Simulation summary

InCuH2O2 (space group P-4m2); MACE-MPA-0 (machine-learned potential); lowest ω_opt(Γ) (< 0 if imaginary): -168.4 1/cm
WMo3Se5Te3 (space group P3m1); DFT-LDA; computed lowest direct band-gap energy E_dir: 0.646 eV
Tl3BiF6 (space group Fm-3m), at 0.5 GPa; PBE0; computed band-gap energy: 3.36 eV
WZ InP; WC; elastic stiffness c33: 132.4 GPa; elastic stiffness c44: 26.45 GPa
Ag2Cu2OS (space group Cmm2); SevenNet-l3i5 (machine-learned potential) (remark: doubtful: it relaxed to a cell whose proportions differ from the given one's by over 8%); cell volume per atom: 18.3 Å³/atom
PbCdSSe (space group R3m); rev-vdW-DF2; heat of formation: -0.54 eV/atom
AgCu2Sb (space group F-43m); r²SCAN; N(E) within ~0.2 eV of EF: 0.282 states/eV per atom; Fermi-surface average of vF: 6.490 10⁵ m/s
Nb2S2TeSe (space group R3m), +1.5% isotropic strain within the (0001) plane; rev-vdW-DF2; computed band-gap energy: 0.00 eV
WMoN2 (space group P3m1), -4.5% isotropic strain within the (0001) plane; PET-OMat-S (machine-learned potential); cell volume per atom: 9.6 Å³/atom
ZrHg3 (space group Pm-3m); GGA-PBEsol; elastic stiffness c44: 50.16 GPa; ν_VRH: 0.359; polycrystalline longitudinal sound velocity: 3.244 km s⁻¹; polycrystalline transverse sound velocity: 1.520 km s⁻¹; Debye characteristic temperature from elastic data: 185.1 K
GaInN2 (space group P3m1); GGA-PBE; cell volume per atom: 14.1 Å³/atom
MoGa4 (space group Immm), at 2 GPa; GGA-PBEsol; cell volume per atom: 16.6 Å³/atom
PtAg5 (space group P-3m1); MACE-MPA-0 (machine-learned potential); cell volume per atom: 17.4 Å³/atom
AlTaO4 (space group Cmmm), at 15 GPa; GGA-PBEsol; cell volume per atom: 9.8 Å³/atom; vs observed: AlTaO4 (C2/m) at ambient pressure: volume 11.73 Å³/atom (diffraction)
CdCuO2 (space group P4/mmm); CHGNet 0.3.0 (machine-learned potential); elastic stiffness c44: 36.05 GPa; ν_VRH: 0.380; polycrystalline longitudinal sound velocity: 5.020 km s⁻¹; polycrystalline transverse sound velocity: 2.212 km s⁻¹; Debye characteristic temperature from elastic data: 326.8 K
Sc2Ge2Te5 (space group P-3m1), under biaxial strain of +1% in the (11-20) plane, other dimensions fixed; r²SCAN+rVV10; computed band-gap energy: 0.82 eV
InSc3O6 (space group Cm); MACE-MPA-0 (machine-learned potential); cell volume per atom: 12.7 Å³/atom
WMo2Si6 (space group C222), uniaxial strain ∥ [010]: +0.8%; GGA-PBEsol; cell volume per atom: 13.4 Å³/atom
KNbO2S (space group P4mm); GGA-PBEsol; heat of formation: -2.02 eV/atom
Y2Mn12As7 (space group P-3); GGA-PBE; heat of formation: -0.34 eV/atom
TaSbO5 (space group Pm), +0.8% isotropic strain within the (100) plane; SevenNet-0 (machine-learned potential); cell volume per atom: 14.3 Å³/atom
scheelite-type NaO4I, -3% isotropic strain within the (001) plane; GGA-PBE (remark: doubtful); mh* (harmonic average over directions): 5.187 m_0
SiBr4 (space group P21/c), +1.5% uniaxial strain along [001], other dimensions held; r²SCAN+rVV10; mh* (harmonic average over directions): 2.349 m_0
BaSrTi2O6 (space group P4/mmm), +1.2% isotropic strain within the (100) plane; GGA-PBE; cell volume per atom: 12.9 Å³/atom